tetragonal TiAu4 (space group I4/m)
functional: r²SCAN
remark: the magnetic order is undecided
abs(P(EF)): 45 %

YAlH6 (space group R-3m), temperature: 600, doping: 21
functional: a constant relaxation time in r2SCAN with spin-orbit coupling
thermoelectric power for 10²¹ electrons/cm³ at 600 K assuming a constant relaxation time: -88 μV K⁻¹
Seebeck coefficient at 600 K and a hole concentration of 10²¹ cm⁻³ in the constant relaxation time approximation: 164 μV K⁻¹

hexagonal K2AuBi (space group P63/mmc)
functional: r2SCAN+rVV10
magnetization M: 0.00 Bohr magnetons per atom

cubic CsSnCl3
functional: HSE
calculated VBM–CBM gap: 1.14 eV
measured: optical gap = 2.83 eV (at room temperature, by diffuse reflectance, on a powder)

tetragonal ScMgIn4 (space group P4/mmm)
functional: GGA-PBE
average volume per atom: 23.4 A^3/atom

orthorhombic KCu8Se2 (space group Cmmm)
functional: GGA-PBEsol
average volume per atom: 15.3 A^3/atom

orthorhombic AlTh2SiN5 (space group Ima2)
functional: r²SCAN
calculated VBM–CBM gap: 2.25 eV

tetragonal CsBa2Br4Cl (space group I4/mcm)
functional: r2SCAN+rVV10
static dielectric constant ε0: 7.3